[r²SCAN] Ti2ScN3 (Immm): formation energy = -2.04 eV/atom
[HSE06] AgF (P63/mmc) (remark: doubtful: it includes the strain energy of another functional's geometry): formation energy = -1.05 eV/atom [experiment: AgF (NaCl type, Fm-3m): formation enthalpy = -48.5 kcal/mol (298 K)]
[SOGGA] AlGa2In3P4Sb2 (Cm): formation energy = -0.11 eV/atom
[PET-OMAD-S (machine-learned potential)] Ta3Si5C8 (P3m1): formation energy = 0.01 eV/atom
[r²SCAN] Ti3Se (Pm-3n): formation energy = -0.42 eV/atom
[WC] L10 CuAu (remark: doubtful: it includes the strain energy of another functional's geometry): formation energy = -0.04 eV/atom [experiment: formation enthalpy = -18 kJ/mol (at 320 K, by liquid tin solution calorimetry)]
[r²SCAN+rVV10] Zn5MnZrHf5 (Imm2) (remark: doubtful: it includes the strain energy of another functional's geometry): formation energy = -0.23 eV/atom
[PBEsol] In2PdSc (Cmcm): formation energy = -0.60 eV/atom
[r²SCAN] Al3PdRh2Zr3 (P-62m): formation energy = -0.90 eV/atom
[r²SCAN+D3(BJ)-ATM] RhSrKH6 (F-43m): formation energy = -0.59 eV/atom
[MACE-MPA-0 (machine-learned potential)] InAl2Ga6Ag3La3 (F222): formation energy = -0.50 eV/atom
[PBEsol] Ni3Co2Si10 (I4/mmm): formation energy = -0.54 eV/atom